Calculated properties

Bi2Te3 (bismuth telluride), two-dimensional (2D) nanosheet by DFT-PBE -> me* 0.09 m_0
D022 VNi3 [I4/mmm, no. 139], at 4.5 GPa by MACE-MPA-0 (machine-learned potential) -> volume 11 Å3/atom; vs measured: VNi3 (I4/mmm) at ambient pressure: volume 11.14 Å³/atom (diffraction)